At the DFT-r2SCAN level, B7N5 [#12] shows a volume of 9.8 Å3/atom.

According to DFT-r2SCAN, Hf3Au2N2 [#156] has a volume of 15.1 Å3/atom.

According to DFT-r2SCAN, Cd4Be3Si3O12Se [#218] has a volume of 13.4 Å3/atom.

According to DFT-r2SCAN, TiNi4Cd [#216] has a volume of 12.6 Å3/atom.

At the DFT-r2SCAN level, AgInSi2As4 [I-4] shows a volume of 23.5 Å3/atom.

At the r2SCAN+rVV10 level, GaAl3Sb4 [#31] shows a volume of 29.0 Å3/atom.

At the DFT-r2SCAN level, Hf3Ta2C5 [#71] shows a volume of 11.9 Å3/atom.

At the DFT-r2SCAN level, Ti10Ge5N18 [Cm] shows a volume of 10.7 Å3/atom.

According to DFT-r2SCAN, RbCrTiO4 [#11] has a volume of 14.4 Å3/atom.

At the r2SCAN+rVV10 level, In2Nb3HS6 [#165] shows a volume of 20.3 Å3/atom.

At the DFT-r2SCAN level, RbTaTeO6 [P2/c] shows a volume of 15.1 Å3/atom.

At the DFT-r2SCAN level, Ni2TaGa [#225] shows a volume of 13.0 Å3/atom. Experiment gives it a volume of 13.05 Å³/atom (diffraction).

According to DFT-r2SCAN, TlMgF3 (thallium magnesium trifluoride) [#166] has a volume of 14.4 Å3/atom.

According to DFT-r2SCAN, Hf3P2N2 [#166] has a volume of 15.6 Å3/atom.

At the r2SCAN+rVV10 level, NaSnP [#186] shows a volume of 25.1 Å3/atom.

At the DFT-r2SCAN level, CsMgAs [#129] shows a volume of 31.1 Å3/atom.

According to DFT-HSE06, Al4SiC4 [#186] has a volume of 11.2 Å3/atom. Experimentally, it has a volume of 11.20 Å³/atom (298 K, diffraction).

According to DFT-PBEsol, InSn3 [P-4m2] has a volume of 27.1 Å3/atom.

At the DFT-r2SCAN level, W2Si [#70] shows a volume of 14.4 Å3/atom.

According to r2SCAN+U, MoO3 [I23] has a volume of 13.4 Å3/atom. Experimentally, MoO3 (Pnma) has a volume of 12.69 Å³/atom (diffraction).

According to DFT-r2SCAN, Li4Ca4Si2S5 [P-3m1] has a volume of 19.8 Å3/atom.

According to DFT-r2SCAN, K3Na2Au3Hf4O12 [#12] has a volume of 14.6 Å3/atom.

At the r2SCAN+rVV10 level, CrV5F24 [#3] shows a volume of 11.7 Å3/atom.

At the r2SCAN+rVV10 level, kesterite Ag2ZnSiSe4 shows a volume of 23.7 Å3/atom.

According to DFT-r2SCAN, RhAl (rhodium aluminide) [#198] has a volume of 13.7 Å3/atom.

At the r2SCAN+rVV10 level, Ge4TeSe3 [R3m] shows a volume of 24.5 Å3/atom.

According to DFT-PBEsol, Pr2PdTiO7 [#74] has a volume of 12.7 Å3/atom.

According to DFT-r2SCAN, KGaAl2Te4 [#15] has a volume of 35.6 Å3/atom.

At the DFT-r2SCAN level, Ag4Hg4V3O12(PO4) [#5] shows a volume of 14.2 Å3/atom.

At the r2SCAN+rVV10 level, CsAgSiTe3 [#63] shows a volume of 37.8 Å3/atom.

At the DFT-PBEsol level, Ti3CuC2 [#194] shows a volume of 11.7 Å3/atom.

According to DFT-r2SCAN, AgF (argentous fluoride) [#194] has a volume of 17.8 Å3/atom. Measurements on AgF (Fm-3m) find a volume of 14.89 Å³/atom (diffraction).